## beta-magnesium chloride (space group P-3m1)
PBEsol+D3(BJ) results
atomic volume: 20.7 Å³/atom
experiment: volume = 22.68 Å³/atom (diffraction)

## HfMoCN (space group P3m1)
LAK results
theoretical energy gap: 0.00 eV